Relaxed structures from a DFT study of Ag on Ge's site in GeSe2 (I-42d)

They can include metastable forms and reference structures, such as a clean host or a free molecule. Learned potentials proposed many of the starting structures, and made any amorphous part.

A periodic cell (1 Ag, 15 Ge and 32 Se atoms, charge -3), relaxed in r2SCAN+rVV10:
48
Lattice="-11.5864 0 0 0 -11.5864 0 -5.7932 -5.7932 9.6418" pbc="T T T"
Ge -11.589 -5.808 0.018
Se -9.92 -9.893 1.159
Se -7.246 -7.279 1.163
Se -10.252 -4.317 1.249
Se -4.347 -4.325 1.162
Se -1.682 -1.572 1.183
Se -7.216 -1.46 1.218
Se -4.375 -10.173 1.267
Se -1.367 -7.235 1.294
Ge -11.832 -2.85 2.349
Ge -11.379 -8.7 2.384
Ge -5.808 -8.687 2.428
Ge -5.789 -2.917 2.423
Se -10.196 -13.039 3.438
Se -12.978 -10.14 3.482
Se -4.311 -7.257 3.574
Se -7.28 -4.342 3.583
Se -7.215 -10.077 3.731
Se -13.028 -4.387 3.747
Se -4.401 -13.129 3.752
Se -10.155 -7.186 3.793
Ge -14.386 -8.718 4.723
Ge -8.793 -2.865 4.711
Ge -8.661 -8.601 4.923
Ge -14.513 -2.998 4.927
Se -7.316 -12.978 5.868
Se -4.289 -10.158 5.898
Se -12.976 -7.221 5.855
Se -10.199 -4.345 5.883
Se -13.051 -13.056 6.053
Se -10.126 -10.111 6.072
Se -7.247 -7.196 6.181
Se -4.332 -4.41 6.193
Ge -14.496 -11.574 7.202
Ge -8.699 -11.616 7.213
Ge -14.486 -6.011 7.278
Ge -8.659 -5.555 7.258
Se -13.031 -16.024 8.382
Se -7.376 -15.693 8.4
Se -15.925 -13.018 8.419
Se -7.226 -10.189 8.394
Se -10.108 -7.136 8.372
Se -10.089 -13.061 8.49
Se -13.069 -10.144 8.458
Se -15.703 -7.468 8.489
Ge -11.588 -11.598 9.628
Ag -17.351 -5.79 9.622
Ge -11.579 -5.801 9.63

A periodic cell (1 Ag, 15 Ge and 32 Se atoms, charge -1), relaxed in r2SCAN+rVV10 with forces of up to 0.11 eV/Å left:
48
Lattice="-11.5864 0 0 0 -11.5864 0 -5.7932 -5.7932 9.6418" pbc="T T T"
Ge -5.776 -11.577 0.067
Ge -11.571 -5.796 0.086
Ge -5.807 -5.817 0.117
Se -10.705 -10.779 1.147
Se -0.922 -0.788 1.123
Se -1.416 -7.321 1.234
Se -10.14 -4.244 1.188
Se -4.368 -10.132 1.325
Se -7.242 -7.27 1.327
Se -4.367 -4.363 1.312
Se -7.219 -1.448 1.27
Ge -11.487 -2.613 2.334
Ge -11.694 -8.957 2.402
Ge -5.769 -2.847 2.506
Ge -5.833 -8.751 2.555
Se -13.053 -4.061 3.342
Se -10.095 -7.524 3.385
Se -4.343 -12.923 3.649
Se -9.968 -12.959 3.657
Se -7.252 -10.266 3.712
Se -13.182 -10.205 3.729
Se -7.16 -4.311 3.739
Se -4.426 -7.27 3.76
Ge -14.432 -14.362 4.788
Ge -8.727 -8.806 4.844
Ge -14.459 -8.636 4.936
Ge -8.744 -2.954 4.881
Se -12.821 -7.122 5.717
Se -10.339 -4.483 5.695
Se -7.437 -7.207 6.049
Se -4.114 -4.366 6.019
Se -7.338 -13.056 6.103
Se -12.966 -13.011 6.076
Se -10.195 -10.166 6.123
Se -4.282 -10.158 6.137
Ge -14.181 -5.825 7.174
Ge -8.95 -5.722 7.197
Ge -14.437 -11.614 7.315
Ge -8.745 -11.603 7.335
Ag -5.77 -5.663 7.976
Se -15.478 -7.299 8.327
Se -7.754 -15.788 8.406
Se -12.91 -15.877 8.474
Se -15.918 -13.043 8.517
Se -7.242 -10.168 8.507
Se -10.215 -7.275 8.49
Se -10.138 -13.057 8.578
Se -13.032 -10.162 8.551

A periodic cell (1 Ag, 15 Ge and 32 Se atoms, charge -1, atomic moments summing to 1.4 μB), relaxed in r2SCAN+rVV10:
48
Lattice="-11.5864 0 0 0 -11.5864 0 -5.7932 -5.7932 9.6418" pbc="T T T"
Ge -5.771 -11.583 0.036
Ge -5.799 -5.8 0.021
Se -1.562 -1.453 1.137
Se -10.036 -10.098 1.164
Se -7.226 -7.274 1.219
Se -1.398 -7.263 1.223
Se -10.219 -4.316 1.197
Se -4.365 -4.337 1.219
Se -4.352 -10.162 1.301
Se -7.208 -1.439 1.256
Ge -11.734 -2.844 2.326
Ge -11.469 -8.73 2.351
Ge -5.789 -8.693 2.471
Ge -5.788 -2.897 2.461
Se -10.175 -13.024 3.483
Se -12.988 -10.143 3.538
Se -4.31 -7.253 3.63
Se -10.134 -7.238 3.646
Se -13.05 -4.349 3.629
Se -7.261 -4.342 3.619
Se -4.351 -13.073 3.709
Se -7.236 -10.109 3.715
Ge -8.8 -2.901 4.735
Ge -14.383 -8.692 4.78
Ge -8.679 -8.634 4.882
Ge -14.495 -2.96 4.883
Se -12.931 -7.202 5.904
Se -10.248 -4.387 5.861
Se -13.032 -13.063 6.045
Se -7.34 -13.087 5.989
Se -10.135 -10.125 6.043
Se -4.27 -10.11 5.998
Se -7.276 -7.172 6.114
Se -4.306 -4.408 6.134
Ge -14.467 -11.593 7.224
Ge -8.716 -11.602 7.229
Ge -8.754 -5.644 7.224
Ge -14.402 -5.903 7.262
Se -12.976 -15.962 8.425
Se -15.947 -13.025 8.394
Se -7.23 -10.169 8.388
Se -10.117 -7.19 8.439
Se -7.544 -15.724 8.49
Se -10.125 -13.04 8.487
Se -13.056 -10.154 8.48
Se -15.613 -7.375 8.554
Ag -5.81 -5.761 9.338
Ge -5.801 -11.599 9.628

A periodic cell (1 Ag, 15 Ge and 32 Se atoms, charge +1), relaxed in r2SCAN+rVV10 with forces of up to 0.16 eV/Å left:
48
Lattice="-11.5864 0 0 0 -11.5864 0 -5.7932 -5.7932 9.6418" pbc="T T T"
Ge -11.633 -5.735 0.143
Ge -5.836 -0.053 0.051
Ge -5.737 -5.824 0.189
Se -10.661 -10.888 1.123
Se -1.418 -7.405 1.148
Se -0.862 -0.885 1.106
Se -4.399 -10.134 1.183
Se -7.266 -7.254 1.312
Se -10.16 -4.312 1.343
Se -7.291 -1.421 1.324
Se -4.37 -4.292 1.378
Ge -11.677 -9.037 2.288
Ge -11.465 -2.626 2.45
Ge -5.83 -8.758 2.472
Ge -5.861 -2.846 2.555
Se -10.083 -7.624 3.308
Se -13.087 -4.033 3.433
Se -13.245 -10.266 3.619
Se -4.405 -7.181 3.579
Se -4.41 -12.919 3.711
Se -10.017 -12.934 3.782
Se -7.084 -10.267 3.803
Se -7.231 -4.308 3.792
Ge -14.31 -8.442 4.629
Ge -2.919 -14.351 4.85
Ge -8.703 -8.854 4.814
Ge -8.752 -14.501 4.981
Se -12.673 -7.04 5.557
Se -7.469 -7.177 5.948
Se -10.372 -4.381 5.864
Se -4.223 -4.441 6.005
Se -13.097 -12.861 6.088
Se -10.179 -10.145 6.129
Se -7.309 -13.02 6.163
Se -4.177 -9.465 6.437
Ge -14.168 -5.885 6.951
Ge -8.944 -5.731 7.203
Ge -8.722 -11.555 7.364
Ge -14.421 -11.469 7.47
Ag -5.732 -6.147 7.985
Se -15.355 -7.763 8.084
Se -7.495 -15.955 8.319
Se -10.268 -7.287 8.441
Se -15.999 -12.897 8.45
Se -13.24 -16.058 8.573
Se -10.109 -13.034 8.586
Se -12.898 -10.103 8.627
Se -7.272 -10.08 8.572

A periodic cell (1 Ag, 15 Ge and 32 Se atoms, charge +1, atomic moments summing to 1.3 μB), relaxed in r2SCAN+rVV10 with forces of up to 0.17 eV/Å left:
48
Lattice="-11.5864 0 0 0 -11.5864 0 -5.7932 -5.7932 9.6418" pbc="T T T"
Ge -5.813 -11.549 0.068
Ge -11.562 -5.775 0.125
Ge -5.794 -5.829 0.215
Se -10.794 -10.851 0.975
Se -0.992 -0.85 1.104
Se -1.408 -7.339 1.22
Se -4.344 -10.148 1.278
Se -10.133 -4.24 1.255
Se -7.258 -1.409 1.261
Se -7.255 -7.307 1.372
Se -4.381 -4.31 1.37
Ge -11.682 -9.003 2.325
Ge -11.515 -2.633 2.365
Ge -5.772 -8.748 2.549
Ge -5.817 -2.799 2.518
Se -10.068 -7.633 3.369
Se -13.093 -4.056 3.379
Se -13.198 -10.252 3.644
Se -10.052 -12.887 3.668
Se -4.383 -12.912 3.719
Se -4.356 -7.232 3.7
Se -7.228 -4.272 3.722
Se -7.084 -10.261 3.844
Ge -14.475 -14.363 4.834
Ge -14.333 -8.566 4.817
Ge -8.817 -2.908 4.838
Ge -8.694 -8.876 4.866
Se -12.718 -7.064 5.659
Se -10.446 -4.354 5.745
Se -7.482 -7.072 5.887
Se -4.191 -4.403 5.995
Se -13.022 -12.969 6.099
Se -10.163 -10.19 6.178
Se -7.36 -13.215 6.267
Se -4.186 -9.858 6.286
Ge -14.196 -5.853 7.052
Ge -9.002 -5.644 7.091
Ge -8.731 -11.607 7.424
Ge -14.42 -11.548 7.378
Ag -5.875 -6.122 8.012
Se -7.521 -15.761 8.16
Se -15.384 -7.522 8.224
Se -13.087 -15.942 8.509
Se -15.929 -12.986 8.503
Se -7.213 -10.145 8.528
Se -10.133 -7.167 8.503
Se -12.952 -10.162 8.601
Se -10.109 -13.051 8.678

A periodic cell (1 Ag, 15 Ge and 32 Se atoms, charge +3), relaxed in r2SCAN+rVV10 with forces of up to 0.13 eV/Å left:
48
Lattice="-11.5864 0 0 0 -11.5864 0 -5.7932 -5.7932 9.6418" pbc="T T T"
Ge -5.817 -11.578 0.089
Ge -11.582 -5.791 0.19
Ge -5.79 -5.791 0.206
Se -10.731 -10.848 1.004
Se -0.946 -0.844 1.086
Se -4.319 -10.19 1.265
Se -1.409 -7.364 1.266
Se -7.232 -7.321 1.331
Se -10.163 -4.259 1.298
Se -4.366 -4.246 1.321
Se -7.305 -1.39 1.273
Ge -11.66 -9.025 2.341
Ge -11.526 -2.621 2.38
Ge -5.707 -8.716 2.502
Ge -5.879 -2.832 2.493
Se -10.022 -7.686 3.39
Se -13.161 -3.962 3.422
Se -4.302 -7.129 3.572
Se -7.235 -4.434 3.602
Se -9.983 -12.937 3.678
Se -13.211 -10.264 3.664
Se -4.598 -12.919 3.844
Se -6.924 -10.207 3.917
Ge -14.271 -8.434 4.671
Ge -8.869 -3.139 4.678
Ge -2.973 -14.278 4.873
Ge -8.623 -8.896 4.89
Se -12.624 -7.075 5.625
Se -10.536 -4.443 5.658
Se -7.441 -7.083 5.96
Se -4.187 -4.468 5.964
Se -13.134 -12.834 6.106
Se -10.048 -10.371 6.094
Se -7.387 -13.752 6.497
Se -4.164 -9.386 6.481
Ge -14.138 -5.886 6.96
Ge -9.049 -5.657 7.002
Ge -8.72 -11.734 7.491
Ge -14.439 -11.419 7.485
Ag -5.794 -5.825 7.999
Se -7.7 -15.484 8.12
Se -15.426 -7.658 8.116
Se -13.154 -16.02 8.521
Se -15.924 -12.924 8.513
Se -7.222 -10.225 8.512
Se -10.036 -7.129 8.539
Se -12.899 -10.065 8.62
Se -10.206 -13.102 8.671

A periodic cell (1 Ag, 15 Ge and 32 Se atoms, charge -2, atomic moments summing to 0.7 μB), relaxed in r2SCAN+rVV10:
48
Lattice="-11.5864 0 0 0 -11.5864 0 -5.7932 -5.7932 9.6418" pbc="T T T"
Ge -5.775 -11.582 0.026
Se -9.983 -9.886 1.064
Se -1.637 -1.628 1.106
Se -7.239 -7.261 1.185
Se -1.407 -7.214 1.244
Se -10.22 -4.351 1.217
Se -4.346 -4.338 1.183
Se -4.359 -10.143 1.275
Se -7.2 -1.439 1.264
Ge -11.455 -8.696 2.335
Ge -11.773 -2.895 2.33
Ge -5.806 -8.681 2.444
Ge -5.771 -2.909 2.441
Se -10.2 -13.056 3.46
Se -12.988 -10.137 3.498
Se -4.321 -7.244 3.606
Se -7.249 -4.34 3.609
Se -4.33 -13.113 3.71
Se -7.259 -10.071 3.701
Se -10.176 -7.206 3.708
Se -13.017 -4.393 3.722
Ge -14.387 -8.692 4.74
Ge -8.783 -2.886 4.726
Ge -8.695 -8.604 4.896
Ge -14.484 -2.991 4.918
Se -7.317 -13.034 5.921
Se -4.28 -10.116 5.939
Se -12.973 -7.219 5.916
Se -10.186 -4.366 5.907
Se -13.036 -13.043 6.042
Se -10.144 -10.119 6.041
Se -7.264 -7.189 6.141
Se -4.322 -4.408 6.171
Ge -14.482 -11.566 7.201
Ge -8.705 -11.605 7.195
Ge -14.456 -5.947 7.307
Ge -8.692 -5.623 7.285
Se -13.006 -15.986 8.423
Se -15.92 -13.019 8.39
Se -7.221 -10.179 8.357
Se -10.151 -7.175 8.393
Se -7.449 -15.748 8.516
Se -10.109 -13.038 8.468
Se -13.053 -10.14 8.463
Se -15.668 -7.419 8.57
Ge -11.588 -11.59 9.64
Ge -5.798 -11.603 9.616
Ag -5.784 -5.807 9.609

A periodic cell (1 Ag, 15 Ge and 32 Se atoms, atomic moments summing to 0.7 μB), relaxed in r2SCAN+rVV10 with forces of up to 0.16 eV/Å left:
48
Lattice="-11.5864 0 0 0 -11.5864 0 -5.7932 -5.7932 9.6418" pbc="T T T"
Ge -5.78 -11.592 0.08
Ge -11.614 -5.755 0.118
Ge -5.773 -5.805 0.156
Se -10.701 -10.808 1.123
Se -0.914 -0.82 1.087
Se -1.465 -7.333 1.186
Se -4.35 -10.13 1.277
Se -7.236 -7.27 1.313
Se -10.173 -4.266 1.28
Se -4.349 -4.324 1.342
Se -7.237 -1.419 1.313
Ge -11.71 -8.968 2.316
Ge -11.511 -2.6 2.397
Ge -5.813 -8.746 2.518
Ge -5.802 -2.848 2.53
Se -10.107 -7.576 3.335
Se -13.057 -4.049 3.44
Se -9.991 -12.924 3.7
Se -4.365 -12.937 3.699
Se -7.183 -10.272 3.724
Se -13.186 -10.224 3.679
Se -4.396 -7.235 3.682
Se -7.21 -4.291 3.759
Ge -8.739 -8.859 4.794
Ge -14.383 -8.565 4.819
Ge -8.764 -14.498 4.929
Ge -14.477 -14.373 4.86
Se -12.775 -7.039 5.625
Se -10.389 -4.359 5.831
Se -7.512 -7.137 5.877
Se -7.315 -13.055 6.146
Se -13.028 -12.953 6.102
Se -10.206 -10.175 6.097
Se -4.193 -4.372 6.086
Se -4.216 -9.87 6.288
Ge -14.19 -5.844 7.1
Ge -8.955 -5.693 7.176
Ge -8.738 -11.58 7.326
Ge -14.431 -11.528 7.378
Ag -5.814 -6.24 7.894
Se -7.486 -15.949 8.3
Se -15.314 -7.528 8.3
Se -13.041 -15.949 8.533
Se -15.953 -12.953 8.499
Se -7.272 -10.124 8.53
Se -10.215 -7.251 8.468
Se -10.127 -13.021 8.577
Se -12.964 -10.126 8.591

A periodic cell (1 Ag, 15 Ge and 32 Se atoms, charge +2, atomic moments summing to 0.7 μB), relaxed in r2SCAN+rVV10 with forces of up to 0.11 eV/Å left:
48
Lattice="-11.5864 0 0 0 -11.5864 0 -5.7932 -5.7932 9.6418" pbc="T T T"
Ge -5.846 -11.584 0.037
Ge -11.574 -5.725 0.178
Ge -5.761 -5.847 0.256
Se -10.691 -10.79 0.992
Se -0.897 -0.799 1.071
Se -4.39 -10.144 1.207
Se -1.388 -7.333 1.234
Se -10.112 -4.232 1.306
Se -7.288 -1.392 1.279
Se -7.264 -7.3 1.391
Se -4.39 -4.276 1.39
Ge -11.645 -9.003 2.305
Ge -11.459 -2.584 2.397
Ge -5.786 -8.77 2.534
Ge -5.856 -2.79 2.537
Se -10.04 -7.665 3.388
Se -13.084 -3.968 3.394
Se -13.197 -10.258 3.616
Se -4.365 -7.178 3.602
Se -4.427 -12.866 3.725
Se -10.033 -12.83 3.725
Se -7.272 -4.264 3.722
Se -6.998 -10.293 3.914
Ge -14.26 -8.443 4.628
Ge -2.924 -14.308 4.829
Ge -8.817 -14.47 4.877
Ge -8.673 -8.93 4.87
Se -12.657 -6.994 5.537
Se -7.519 -7.063 5.83
Se -10.455 -4.294 5.822
Se -4.221 -4.397 5.945
Se -13.08 -12.884 6.105
Se -10.123 -10.236 6.195
Se -7.352 -13.271 6.361
Se -4.086 -9.476 6.455
Ge -14.202 -5.866 6.907
Ge -9.003 -5.63 7.099
Ge -8.71 -11.627 7.49
Ge -14.384 -11.484 7.487
Se -15.317 -7.752 8.095
Ag -6.058 -6.642 8.05
Se -7.383 -15.895 8.159
Se -13.238 -16.041 8.515
Se -15.953 -12.909 8.5
Se -10.163 -7.181 8.461
Se -7.243 -10.104 8.596
Se -10.114 -13.079 8.702
Se -12.876 -10.127 8.659

A periodic cell (1 Ag, 15 Ge and 32 Se atoms, charge -3), relaxed in r2SCAN+rVV10:
48
Lattice="-11.5864 0 0 0 -11.5864 0 -5.7932 -5.7932 9.6418" pbc="T T T"
Ge -5.784 -11.559 0.186
Ge -11.581 -5.811 0.182
Se -10.736 -10.802 0.998
Se -0.847 -0.859 1.11
Se -7.163 -7.288 1.246
Se -4.419 -4.34 1.182
Se -1.428 -7.324 1.321
Se -10.106 -4.284 1.277
Se -7.283 -1.425 1.331
Se -4.287 -10.144 1.38
Ge -11.735 -9.057 2.433
Ge -11.383 -2.589 2.421
Ge -5.868 -2.943 2.5
Ge -5.703 -8.654 2.576
Se -13.115 -3.994 3.216
Se -10.05 -7.602 3.262
Se -4.414 -12.988 3.581
Se -7.185 -10.204 3.626
Se -9.931 -12.982 3.781
Se -13.206 -10.13 3.827
Se -7.175 -4.328 3.836
Se -4.429 -7.232 3.894
Ge -2.867 -14.346 4.742
Ge -8.702 -8.809 4.789
Ge -8.712 -14.563 5.251
Ge -14.493 -8.555 5.41
Se -12.492 -6.782 5.629
Se -10.643 -4.716 5.587
Se -7.114 -12.745 5.987
Se -4.524 -10.481 5.995
Se -7.505 -7.183 6.04
Se -4.065 -4.37 6
Se -13.036 -13.055 6.124
Se -10.127 -10.119 6.156
Ge -9.155 -5.775 7.102
Ge -13.994 -5.737 7.093
Ge -14.607 -11.691 7.301
Ge -8.592 -11.522 7.325
Ag -5.795 -5.715 7.9
Se -15.427 -7.334 7.993
Se -7.804 -15.778 8.094
Se -10.074 -13.036 8.436
Se -13.099 -10.21 8.429
Se -10.224 -7.269 8.62
Se -12.988 -15.851 8.663
Se -15.93 -13.117 8.689
Se -7.239 -10.102 8.682
Ge -11.592 -11.622 9.621

A periodic cell (1 Ag, 15 Ge and 32 Se atoms, charge -1), relaxed in r2SCAN+rVV10 with forces of up to 0.10 eV/Å left:
48
Lattice="-11.5864 0 0 0 -11.5864 0 -5.7932 -5.7932 9.6418" pbc="T T T"
Ge -5.775 -11.584 0.075
Ge -11.589 -5.782 0.098
Ge -5.803 -5.797 0.108
Se -10.706 -10.802 1.153
Se -1.447 -7.337 1.192
Se -10.164 -4.243 1.228
Se -0.921 -0.794 1.153
Se -4.347 -10.134 1.304
Se -7.256 -7.261 1.285
Se -4.363 -4.359 1.324
Se -7.211 -1.459 1.287
Ge -11.703 -8.96 2.366
Ge -11.497 -2.609 2.378
Ge -5.828 -8.736 2.502
Ge -5.763 -2.851 2.528
Se -10.115 -7.525 3.364
Se -13.065 -4.07 3.376
Se -9.959 -12.967 3.682
Se -4.354 -12.931 3.69
Se -13.197 -10.193 3.702
Se -7.253 -10.246 3.661
Se -4.44 -7.269 3.738
Se -7.16 -4.317 3.757
Ge -14.459 -14.391 4.833
Ge -8.731 -8.801 4.81
Ge -8.726 -14.536 4.911
Ge -14.463 -8.621 4.913
Se -12.836 -7.1 5.709
Se -10.352 -4.444 5.731
Se -7.44 -7.192 5.996
Se -12.987 -13.025 6.101
Se -7.31 -13.044 6.12
Se -4.287 -10.152 6.099
Se -10.201 -10.139 6.108
Se -4.154 -4.385 6.073
Ge -14.205 -5.848 7.199
Ge -8.956 -5.731 7.179
Ge -14.448 -11.589 7.308
Ge -8.734 -11.57 7.309
Ag -5.811 -5.906 7.992
Se -7.664 -15.854 8.356
Se -15.421 -7.371 8.388
Se -12.926 -15.897 8.489
Se -15.926 -13.005 8.52
Se -13.027 -10.142 8.535
Se -7.241 -10.147 8.506
Se -10.222 -7.273 8.478
Se -10.119 -13.019 8.564

The host's own cell (GeSe2), relaxed in HSE06 with the lattice held:
{"group": "I-42d", "cell": {"a": 5.793, "c": 9.642}, "sites": [["Ge", "4a", 0, 0, 0], ["Se", "8d", 0.2456, 0.75, 0.125]]}

A periodic cell (1 Ag, 15 Ge and 32 Se atoms, charge +3), relaxed in HSE06:
48
Lattice="-11.5864 0 0 0 -11.5864 0 -5.7932 -5.7932 9.6418" pbc="T T T"
Ge -5.808 -11.582 0.067
Ge -11.584 -5.795 0.184
Ge -5.794 -5.791 0.227
Se -10.741 -10.851 1.028
Se -0.932 -0.824 1.102
Se -4.356 -10.184 1.269
Se -1.387 -7.38 1.255
Se -7.228 -7.312 1.349
Se -4.372 -4.269 1.348
Se -10.197 -4.246 1.293
Se -7.263 -1.405 1.26
Ge -11.662 -9.037 2.35
Ge -11.524 -2.601 2.385
Ge -5.721 -8.714 2.512
Ge -5.86 -2.833 2.499
Se -10.033 -7.7 3.4
Se -13.151 -3.938 3.432
Se -4.305 -7.146 3.585
Se -7.222 -4.416 3.613
Se -9.965 -12.944 3.666
Se -13.223 -10.263 3.653
Se -4.594 -12.933 3.849
Se -6.928 -10.195 3.915
Ge -14.268 -8.437 4.667
Ge -8.872 -3.142 4.674
Ge -2.973 -14.277 4.88
Ge -8.62 -8.894 4.889
Se -12.623 -7.076 5.603
Se -10.538 -4.452 5.629
Se -7.472 -7.063 5.941
Se -4.155 -4.495 5.942
Se -13.162 -12.812 6.106
Se -10.022 -10.391 6.083
Se -7.419 -13.758 6.497
Se -4.139 -9.378 6.482
Ge -14.116 -5.898 6.95
Ge -9.067 -5.646 6.988
Ge -8.727 -11.747 7.507
Ge -14.437 -11.403 7.503
Ag -5.797 -5.809 7.993
Se -7.732 -15.485 8.103
Se -15.415 -7.648 8.094
Se -13.159 -16.04 8.519
Se -15.921 -12.906 8.506
Se -7.224 -10.248 8.503
Se -10.017 -7.115 8.537
Se -12.902 -10.069 8.645
Se -10.208 -13.096 8.696

A periodic cell (1 Ag, 15 Ge and 32 Se atoms, charge +2, net moment 1 μB), relaxed in HSE06 with forces of up to 0.11 eV/Å left:
48
Lattice="-11.5864 0 0 0 -11.5864 0 -5.7932 -5.7932 9.6418" pbc="T T T"
Ge -5.837 -11.587 0.043
Ge -11.583 -5.731 0.186
Ge -5.753 -5.835 0.258
Se -10.711 -10.803 1.023
Se -0.894 -0.787 1.097
Se -4.393 -10.14 1.206
Se -1.385 -7.35 1.221
Se -10.143 -4.227 1.307
Se -7.27 -1.405 1.27
Se -7.254 -7.285 1.383
Se -4.384 -4.285 1.401
Ge -11.654 -9.007 2.309
Ge -11.463 -2.577 2.403
Ge -5.783 -8.756 2.512
Ge -5.849 -2.802 2.527
Se -10.048 -7.679 3.388
Se -13.084 -3.941 3.416
Se -13.21 -10.241 3.608
Se -4.365 -7.192 3.604
Se -10.008 -12.853 3.708
Se -4.445 -12.901 3.74
Se -7.263 -4.257 3.722
Se -6.999 -10.25 3.891
Ge -14.258 -8.433 4.63
Ge -8.808 -14.484 4.878
Ge -2.932 -14.308 4.853
Ge -8.665 -8.911 4.871
Se -12.659 -6.989 5.527
Se -7.529 -7.042 5.827
Se -10.448 -4.292 5.815
Se -4.21 -4.412 5.951
Se -13.105 -12.857 6.101
Se -10.099 -10.25 6.171
Se -7.358 -13.326 6.388
Se -4.071 -9.449 6.454
Ge -14.188 -5.871 6.901
Ge -9.003 -5.62 7.09
Ge -8.7 -11.646 7.467
Ge -14.387 -11.455 7.488
Se -15.305 -7.743 8.079
Ag -6.088 -6.691 8.078
Se -7.382 -15.903 8.163
Se -13.235 -16.068 8.522
Se -15.955 -12.871 8.487
Se -10.16 -7.158 8.45
Se -7.253 -10.143 8.595
Se -10.118 -13.055 8.695
Se -12.878 -10.126 8.67

A periodic cell (1 Ag, 15 Ge and 32 Se atoms, charge +1), relaxed in HSE06:
48
Lattice="-11.5864 0 0 0 -11.5864 0 -5.7932 -5.7932 9.6418" pbc="T T T"
Ge -5.832 -0.042 0.044
Ge -5.75 -5.831 0.22
Ge -11.645 -5.721 0.16
Se -10.685 -10.892 1.125
Se -1.414 -7.421 1.118
Se -0.876 -0.857 1.131
Se -4.401 -10.134 1.172
Se -7.266 -7.275 1.327
Se -7.275 -1.41 1.311
Se -10.209 -4.283 1.358
Se -4.386 -4.292 1.389
Ge -11.684 -9.043 2.268
Ge -5.823 -8.768 2.467
Ge -5.87 -2.845 2.549
Ge -11.487 -2.589 2.479
Se -10.096 -7.669 3.318
Se -13.054 -3.993 3.521
Se -13.278 -10.235 3.576
Se -4.413 -7.193 3.565
Se -9.942 -12.922 3.719
Se -4.43 -12.923 3.701
Se -7.057 -10.26 3.825
Se -7.226 -4.286 3.81
Ge -14.294 -8.415 4.595
Ge -8.711 -8.893 4.812
Ge -2.953 -14.33 4.867
Ge -8.752 -14.486 4.98
Se -12.682 -6.981 5.487
Se -7.548 -7.11 5.836
Se -10.365 -4.298 5.943
Se -4.235 -4.408 6.016
Se -13.124 -12.851 6.086
Se -10.171 -10.169 6.137
Se -7.321 -13.057 6.213
Se -4.067 -9.461 6.456
Ge -14.174 -5.86 6.906
Ge -8.941 -5.692 7.208
Ge -8.734 -11.577 7.375
Ge -14.391 -11.449 7.487
Ag -5.835 -6.492 7.955
Se -15.237 -7.767 8.08
Se -7.368 -16.072 8.321
Se -10.283 -7.247 8.401
Se -13.23 -16.081 8.541
Se -15.993 -12.837 8.454
Se -10.129 -13.016 8.611
Se -7.312 -10.109 8.594
Se -12.887 -10.1 8.667

A periodic cell (1 Ag, 15 Ge and 32 Se atoms, net moment 1 μB), relaxed in HSE06:
48
Lattice="-11.5864 0 0 0 -11.5864 0 -5.7932 -5.7932 9.6418" pbc="T T T"
Ge -5.787 -11.59 0.06
Ge -11.617 -5.761 0.118
Ge -5.766 -5.81 0.157
Se -10.726 -10.831 1.149
Se -0.908 -0.815 1.131
Se -1.44 -7.365 1.164
Se -4.373 -10.128 1.258
Se -7.217 -7.279 1.312
Se -10.205 -4.245 1.269
Se -7.218 -1.412 1.305
Se -4.375 -4.326 1.359
Ge -11.716 -8.987 2.322
Ge -11.502 -2.589 2.415
Ge -5.81 -8.75 2.52
Ge -5.809 -2.845 2.535
Se -10.11 -7.605 3.33
Se -13.058 -4.023 3.441
Se -9.961 -12.937 3.683
Se -4.385 -12.949 3.717
Se -7.162 -10.265 3.737
Se -13.217 -10.221 3.66
Se -4.401 -7.242 3.683
Se -7.203 -4.286 3.763
Ge -8.728 -8.853 4.789
Ge -14.377 -8.55 4.803
Ge -8.751 -14.504 4.925
Ge -14.485 -14.372 4.859
Se -12.774 -7.035 5.607
Se -10.372 -4.344 5.837
Se -7.534 -7.115 5.855
Se -7.34 -13.047 6.145
Se -13.068 -12.943 6.11
Se -10.179 -10.152 6.114
Se -4.174 -4.393 6.058
Se -4.185 -9.808 6.318
Ge -14.181 -5.852 7.079
Ge -8.955 -5.686 7.176
Ge -8.736 -11.573 7.334
Ge -14.437 -11.507 7.391
Ag -5.843 -6.303 7.914
Se -7.466 -15.983 8.303
Se -15.298 -7.535 8.287
Se -10.236 -7.235 8.438
Se -13.059 -15.963 8.527
Se -15.942 -12.93 8.507
Se -7.267 -10.14 8.532
Se -10.114 -13.013 8.585
Se -12.952 -10.135 8.596

A periodic cell (1 Ag, 15 Ge and 32 Se atoms, charge -1), relaxed in HSE06:
48
Lattice="-11.5864 0 0 0 -11.5864 0 -5.7932 -5.7932 9.6418" pbc="T T T"
Ge -5.782 -11.58 0.071
Ge -11.581 -5.796 0.083
Ge -5.801 -5.814 0.121
Se -10.71 -10.8 1.186
Se -1.397 -7.343 1.221
Se -10.18 -4.226 1.183
Se -0.905 -0.775 1.165
Se -4.371 -10.144 1.323
Se -7.23 -7.274 1.32
Se -4.375 -4.356 1.314
Se -7.22 -1.447 1.27
Ge -11.695 -8.972 2.404
Ge -11.482 -2.597 2.354
Ge -5.823 -8.748 2.539
Ge -5.778 -2.849 2.498
Se -13.043 -4.05 3.35
Se -10.102 -7.535 3.381
Se -9.953 -12.968 3.658
Se -4.353 -12.952 3.658
Se -13.203 -10.186 3.72
Se -7.244 -10.229 3.716
Se -7.152 -4.309 3.739
Se -4.432 -7.276 3.757
Ge -14.426 -14.368 4.79
Ge -8.737 -8.796 4.843
Ge -14.472 -8.629 4.94
Ge -8.733 -2.962 4.878
Se -12.829 -7.131 5.716
Se -10.32 -4.481 5.701
Se -7.458 -7.199 6.026
Se -4.09 -4.384 5.993
Se -7.347 -13.063 6.102
Se -12.991 -13.017 6.093
Se -10.18 -10.156 6.136
Se -4.28 -10.146 6.14
Ge -14.174 -5.833 7.169
Ge -8.948 -5.721 7.199
Ge -14.445 -11.603 7.317
Ge -8.738 -11.605 7.327
Ag -5.766 -5.669 7.987
Se -15.479 -7.288 8.323
Se -7.744 -15.801 8.404
Se -12.891 -15.894 8.453
Se -15.922 -13.019 8.515
Se -13.023 -10.173 8.547
Se -7.244 -10.18 8.499
Se -10.239 -7.256 8.468
Se -10.129 -13.04 8.582
